DFT results

| formula | symmetry | case | functional | cell volume per atom [Å3/atom] | measured |
|---|---|---|---|---|---|
| Ga2InP3 | Imm2 | at a pressure of 8 GPa | LDA | 20 | - |
| InP | - | biaxially strained by -1% in the (001) plane | LDA | 25 | unstrained InP (F-43m): volume 25.41 Å³/atom (diffraction) |
| Ga8NiLu2 | P4/mmm | - | PBE | 18 | - |
| ordered NiGe0.25Si0.75 | Pm | - | PBE | 13 | - |
| CdZnO2 | P3m1 | +1.5% biaxial strain in the (10-10) plane | SevenNet-l3i5 (machine-learned potential) | 15 | - |
| CrTiO3 | R32 | biaxially strained by +2% in the (0001) plane | PBE | 10 | - |
| CuPt-ordered In0.5Ga0.5Sb | - | - | PBE | 33 | - |
| SrZrO3 | Cmcm | - | SevenNet-l3i5 (machine-learned potential) | 14 | SrZrO3 (Pnma): volume 13.79 Å³/atom (diffraction) |
| GaN | - | - | r2SCAN+D3(BJ)-ATM | 11 | volume 11.52 Å³/atom (diffraction) |
| In2O | Pn-3m | - | PBE+U | 23 | - |
| CaBrCl | P2/m | biaxially strained by -1.2% in the (001) plane | PBEsol | 30 | - |
| columbite-type SnO2 | - | - | r2SCAN | 12 | SnO2 (P42/mnm): volume 11.92 Å³/atom (diffraction) |
| MoVSe2Te2 | P3m1 | - | rev-vdW-DF2 | 23 | - |
| Li5Sb | R32 | biaxially strained by -0.8% in the (0001) plane | PBE | 18 | - |
| PtNbSe2Te2 | Pm | - | rev-vdW-DF2 | 25 | - |
| gray tin (Sn) | - | - | LAK | 38 | volume 34.19 Å³/atom (diffraction) |